A15 Ta: theory against experiment

Lattice constant a. Calculations give 5.293 Å with DFT-r2SCAN, 5.311 Å with DFT-PBE and 5.255 Å with DFT-PBEsol. Measurements give 5.295 Å (A15 (beta-W type), 293 K, powder X-ray diffraction) and 5.281 Å (A15 (beta-W type), 85 K, powder X-ray diffraction).